DFT results

BEEF-vdW gives trigonal NbTaSi2C4 (P3m1, trigonal) (-1.6% strain applied along the [11-20] axis) a volume per atom of 12.3 Å3/atom.
DFT (r2SCAN) gives PtV2Si2 (P4/mbm) a volume per atom of 13.4 Å3/atom.
r2SCAN+rVV10 gives rhombohedral Sn4GeSeTe4 (R3m, rhombohedral) a volume per atom of 30.1 Å3/atom.
SCAN gives cubic NbIr3 (Pm-3m, cubic) a volume per atom of 14.3 Å3/atom. Experimentally, it has a volume of 14.75 Å³/atom (diffraction).
hybrid DFT (HSE06) predicts that tetragonal NaBVO4 (I-4, tetragonal) has a volume per atom of 12.2 Å3/atom.
r2SCAN+D3(BJ) gives monoclinic MgAgSeSO6 (Cm, monoclinic) a volume per atom of 13.9 Å3/atom.
DFT (PBEsol) predicts that 2H-zinc monosulfide (+1.2% strain applied along the [11-20] axis) has a volume per atom of 19.3 Å3/atom. In experiments on unstrained ZnS (P63mc), the volume is 19.81 Å³/atom (diffraction).
MACE-MPA-0 (machine-learned potential) predicts that trigonal SnGe4Si (P3m1, trigonal) has a volume per atom of 24.7 Å3/atom.
DFT (PBEsol) predicts that tetragonal Cs2RhClBr5 (I4mm, tetragonal) has a volume per atom of 31.6 Å3/atom.
r2SCAN+D3(BJ) predicts that trigonal InGa5P3Sb3 (P3m1, trigonal) (pressurized to 2 GPa) has a volume per atom of 24.2 Å3/atom.
hybrid DFT (HSE06) gives hexagonal Mo4B2SnGe (P-6m2, hexagonal) a volume per atom of 14.0 Å3/atom.
DFT (PBEsol) predicts that SnSiGe2 (P3m1) (at 4.5 GPa) has a volume per atom of 23.3 Å3/atom.
DFT (r2SCAN) gives AlB2-type BaGa2 (P6/mmm, hexagonal) a volume per atom of 28.9 Å3/atom.
DFT (PBEsol) predicts that orthorhombic zinc metagermanate (Amm2, orthorhombic) has a volume per atom of 14.3 Å3/atom.
DFT (PBEsol) gives Rb3AuI2 (Immm) a volume per atom of 46.1 Å3/atom.
rigid-ion Morse (force field) gives orthorhombic strontium orthogermanate (Ama2, orthorhombic) (-2% (010) biaxial strain) a volume per atom of 16.2 Å3/atom.
DFT (PBEsol) gives orthorhombic HfZrTi2N4 (Cmmm, orthorhombic) a volume per atom of 10.6 Å3/atom.
DFT (r2SCAN) predicts that tetragonal Ag2CdGeSe4 (I-4, tetragonal) has a volume per atom of 26.5 Å3/atom.
DFT-LDA predicts that Cs2PtH2 (I4/mmm) has a volume per atom of 23.3 Å3/atom.
DFT (r2SCAN) gives trigonal Co2AgAl (P3m1, trigonal) a volume per atom of 13.4 Å3/atom.
DFT (r2SCAN) gives tetragonal ScTiZr6Cu4 (I4mm, tetragonal) (-2.4% (001) biaxial strain) a volume per atom of 18.3 Å3/atom.
DFT-LDA predicts that tetragonal In2B2P3As (P-4m2, tetragonal) has a volume per atom of 17.6 Å3/atom.
DFT (r2SCAN) predicts that triclinic ZnSbP (P1, triclinic) has a volume per atom of 23.0 Å3/atom.
DFT (r2SCAN) gives tetragonal ZnAlBO4 (I-4, tetragonal) (+1.6% (001) biaxial strain) a volume per atom of 10.2 Å3/atom.